Computed values

| Compound | Symmetry | Case | Theory | Remark | Result | experiment |
|---|---|---|---|---|---|---|
| BaPbZr2O6 | Pmm2, No. 25 | +1% uniaxial strain along [010], other dimensions held | PBEsol | - | mean distance to the nearest neighbour 2.185 Å; shortest distance from Ba to its first shell of neighbours 2.878 Å; longest distance from Ba to its first shell of neighbours 3.153 Å | - |
| Ag4CuNiGe2 | Pmm2, No. 25 | - | PBE | - | volume 16 Å³ per atom | - |
| face-centered cubic Ir | - | - | LDA | - | density of states within about 0.2 eV of the Fermi level 0.905 states/eV per atom; mean Fermi velocity 7.993 10⁵ m/s; Drude plasma energy (mean over directions) 10.94 eV; resistivity times mean free path, ρλ (mean over directions) 3.620 10⁻¹⁶ Ω m² | Ir (Fm-3m): product of resistivity and mean free path 3.8 10⁻¹⁶ Ω m² (film, 295 K, by Fuchs' model, Fuchs-Sondheimer fit of resistivity against thickness) |
| SrS | Fm-3m, No. 225 | on the lattice of CaS | LDA | - | calculated smallest direct gap 2.197 eV | unstrained SrS (NaCl structure, Fm-3m): smallest direct gap 4.83 eV (2 K, at X) |
| Hf5Nb3C8 | P4/mmm, No. 123 | P4/mmm order with 17% unlike pairs | r2SCAN | - | density of states within about 0.4 eV of the Fermi level 0.222 states/eV per atom | - |
| Au6In4SnBi | C2/m, No. 12 | - | PBE | without LO-TO splitting | highest zone-center phonon frequency 138 cm⁻¹ | - |
| MgSiO3 | C2/m, No. 12 | +0.75% uniaxial strain along [010] | rigid-ion Morse (force field) | - | volume 10 Å³ per atom | unstrained MgSiO3 (Pbca): volume 10.42 Å³/atom (diffraction) |
| Al4O3 | P21/m, No. 11 | - | LDA | - | density of states within about 0.4 eV of the Fermi level 0.117 states/eV per atom | - |
| zinc blende SiC | - | -1.5% uniaxial strain along [110] | SevenNet-l3i5 (machine-learned potential) | without LO-TO splitting | highest zone-center phonon frequency 706 cm⁻¹ | unstrained SiC (3C (zinc blende), F-43m): highest zone-centre phonon 797.5 cm⁻¹ (292 K, FTIR reflectance) |
| In3Ga2AlAsN5 | P3m1, No. 156 | at 4 GPa | PET-OMAD-S+D3(BJ) (machine-learned potential) | - | volume 14 Å³ per atom | - |
| rock-salt HfN | Fm-3m | - | r2SCAN | without LO-TO splitting | highest zone-center phonon frequency 500 cm⁻¹ | - |
| ordered Sc0.5In0.5N | P3m1, No. 156 | - | PBE | - | lattice constant a 3.565 Å; lattice constant c 5.558 Å; density 5.097 g/cm³; mean distance to the nearest neighbour 2.131 Å | - |
| Ge2PBr | - | freestanding sheet, -1% biaxial strain in its plane | LDA | - | electron affinity 4.6 eV | - |
| ordered Ba0.5Sr0.5HfO3 | Pmm2, No. 25 | +3% biaxial strain in the (100) plane, other dimensions held | PBE+rVV10L | - | calculated band gap 3.5 eV | - |
| TiVSiGe | Pmm2, No. 25 | - | PBE | - | calculated band gap 0.0 eV | - |
| MgRuO3 | R-3 | - | PBEsol | - | volume 10 Å³ per atom | - |
| EuB6 | Pm-3m, No. 221 | - | LDA | - | net magnetic moment 1.0 μB per atom | saturation moment per atom 1 μB (cubic hexaboride) |
| Al2MnNi | P4/mmm, No. 123 | - | PBE | - | volume 13 Å³ per atom | - |
| ordered HfGa0.5Al0.5 | Cmmm, No. 65 | -1% biaxial strain in the (010) plane | PET-OMAD-S (machine-learned potential) | - | volume 18 Å³ per atom | - |
| ZnPdO2 | Pmna, No. 53 | - | HSE06@PBE | - | calculated smallest direct gap 2.829 eV | - |
| ordered CuIn0.75Al0.25O2 | P2/m, No. 10 | at 6 GPa | r2SCAN | - | lattice constant a 5.471 Å; lattice constant b 3.124 Å; lattice constant c 11.62 Å; density 6.374 g/cm³; mean distance to the nearest neighbour 1.888 Å; shortest distance from O to its first shell of neighbours 1.823 Å | - |
| MnZn2Te3 | Cm | -1.6% uniaxial strain along [100] | PBE | - | largest spin moment on one atom 4.137 μB; energy relative to the unstrained cell 1.196 meV/atom; uniaxial stress, positive in tension -0.799 GPa | - |
| KCrS2 | R-3m, No. 166 | spins alternating (10-10) planes | r2SCAN | - | density 3.168 g/cm³; mean distance to the nearest neighbour 2.616 Å | - |
| TiMoPt4 | F-43m, No. 216 | - | EAM (force field) | - | shear modulus (Hill average) 56.44 GPa; Young's modulus (Hill average) 154.9 GPa; elastic constant C11 269.8 GPa; elastic constant C12 167.8 GPa; elastic constant C44 60.39 GPa; Poisson's ratio (Hill average) 0.372 | - |
| W2ZrSi2 | I4/mmm | - | SevenNet-l3i5 (machine-learned potential) | - | shear modulus (Hill average) 52.13 GPa; Young's modulus (Hill average) 141.8 GPa; elastic constant C11 193.5 GPa; elastic constant C12 149.0 GPa; elastic constant C13 131.7 GPa; elastic constant C33 337.9 GPa | - |
| ordered LiGa0.5Al0.5Ge | R3m, No. 160 | - | SevenNet-l3i5+D3(BJ) (machine-learned potential) | - | formation energy -0.3 eV per atom | - |
| Al5GaSb6 | P31m | - | optB88-vdW | doubtful: it includes the strain energy of another functional's geometry | formation energy -0.3 eV per atom | - |
| YSc2BN4 | I4/mmm | - | PET-OMAD-S (machine-learned potential) | - | shear modulus (Hill average) 76.37 GPa; Young's modulus (Hill average) 197.6 GPa; elastic constant C11 244.7 GPa; elastic constant C12 42.28 GPa; elastic constant C13 97.10 GPa; elastic constant C33 647.5 GPa | - |
| ordered Sn0.125Si0.375Ge0.5 | Amm2, No. 38 | -1.2% biaxial strain in the (010) plane | GFN1-xTB (tight binding) | - | volume 24 Å³ per atom | - |
| LaScCr2O6 | R3, No. 146 | at 5 GPa | LDA+U | - | net magnetic moment 0.0 μB per atom | - |
| ordered GaTe0.5Se0.5 | R3m, No. 160 | - | HSE06@PBE | - | calculated band gap 0.7 eV | GaTe0.5Se0.5 (alloy, monoclinic, C2/m): band gap 1.8 eV (nanostructure, photoluminescence) |
| ordered AlAs0.5Sb0.5 | R3m, No. 160 | +2% biaxial strain in the (11-20) plane, other dimensions held | PET-OMAD-S (machine-learned potential) | - | energy relative to the unstrained cell 8.945 meV/atom; mean in-plane stress, positive in tension 2.635 GPa | - |